Computed values

orthorhombic CsAuTe (No. 51) / PBE / V/N 45 Å³/atom [experimental value: volume = 39.55 Å³/atom (diffraction)]
triclinic Cs3NiO2(O2)2 (No. 2) / r2SCAN+U / V/N 24 Å³/atom
KFe2AsO5 (R3) / r2SCAN / V/N 14 Å³/atom
cubic VFe2Ru (No. 216) / r2SCAN / V/N 13 Å³/atom
trigonal GdSiI (No. 164) / r2SCAN+rVV10 / V/N 28 Å³/atom
zinc-blende magnesium selenide / HSE06+D3 / V/N 25 Å³/atom
cubic ScMn3Co8Si4 (No. 221) / r2SCAN / V/N 11 Å³/atom
tetragonal chromium monosulfide (CrS) (No. 87) / HSE06+D3 / V/N 18 Å³/atom [experimental value: CrS (P63/mmc): volume = 14.81 Å³/atom (diffraction)]
orthorhombic ThNi8BeSi4 (No. 46) / r2SCAN / V/N 12 Å³/atom
tetragonal BaMg3Se4 (No. 121) / HSEsol / V/N 27 Å³/atom
hexagonal TaAl2 (No. 191) / r2SCAN / V/N 16 Å³/atom
BSe (P63/mmc) / r2SCAN / V/N 17 Å³/atom
monoclinic LiMgGaH6 (No. 13) / r2SCAN / V/N 10 Å³/atom
tetragonal TcOF2 (No. 140) / r2SCAN+rVV10 / V/N 14 Å³/atom
monoclinic TlAg3O3 (No. 13) / r2SCAN / V/N 16 Å³/atom
cubic ScPdPtGa (No. 216) / PBE / V/N 16 Å³/atom
SrCoTc2O6 (R3) / r2SCAN+U / V/N 12 Å³/atom
trigonal CsLuMo2O8 (No. 164) / r2SCAN / V/N 21 Å³/atom
Na2Fe3O5 (P1) / r2SCAN+U / V/N 10 Å³/atom
rhombohedral magnesium dimolybdate (MgMo2O7) (No. 148) / r2SCAN / V/N 19 Å³/atom [experimental value: MgMo2O7 (P21/c): volume = 15.68 Å³/atom (diffraction)]
NaCrS2 (R3m) / PBE / V/N 18 Å³/atom [experimental value: NaCrS2 (R-3m): volume = 17.77 Å³/atom (300 K, diffraction)]
Hf5Si3 (P63/mcm) / r2SCAN / V/N 18 Å³/atom
orthorhombic LuPa2Sc2Pt5 (No. 63) / r2SCAN / V/N 21 Å³/atom
trigonal Lu2Zr2N (No. 164) / r2SCAN / V/N 21 Å³/atom